Calculated properties

Formula; Symmetry; Case; expt.; Method; Remark; Result
O₉Te₂V₂; P2₁/c; H in an interstitial position; -; hybrid DFT (HSE06); -; "ε(+1/0) − E_v 1.64 eV; donor ionization energy (+1/0) 1.60 eV"
Co₃Ga₂Zn(100) surface; P4/mmm; top layer a half layer of ZnGa₂, then 3 Co; -; DFT (r2SCAN); -; surface energy γ 2.18 J m-2
Ru4Al3B2; P4/mmm; (110) surface, ending in B over RuAl2; -; DFT (r2SCAN); -; surface energy γ 2.31 J m-2
ottemannite S₃Sn₂(001) surface; Pnma; top layer S, then Sn, from the bulk band edges; S3Sn2 (Pnma): ionisation energy = 4.66 eV (single crystal, XPS valence band edge and secondary electron cutoff); hybrid DFT (HSE06); -; VBM depth below vacuum 5.60 eV
MgNiO₃(0001) surface; R3̄; top layer Mg, then 3 O, from the bulk band edges; -; r2SCAN+U; -; conduction band minimum below the vacuum level 6.49 eV
B₂FeMo₂; P4/mbm; neutral vacancy on the Fe sublattice, Fe-rich growth conditions; -; DFT (r2SCAN); -; defect formation energy 1.97 eV
c-In₂O₃; -; vacancy on the In sublattice next to a Si-on-In substitution; -; PBE0; the host may rearrange around Si_In–v_In(+1); E_b (energy released on pairing) for (Si_In–V_In)• from Si_In• + V_In× 1.26 eV
TeZn; P6₃mc; O-on-Te substitution, Wyckoff position 2b at (1/3, 2/3, 0.84); -; r2SCAN+rVV10 with HSE06 band edges; -; "ZPL (h⁺ capture at q = -1) 1.81 eV; reorganization energy for hole capture by the q = -1 defect 0.11 eV; average vibrational quantum for hole capture by a center of charge -1 22 meV; Huang–Rhys factor (lower bound) for hole capture in the -1 charge state 5.1; classical NMP hole-capture barrier (initial charge state -1) 6.30 eV; emission maximum assuming radiative hole capture by a center of charge -1 1.70 eV"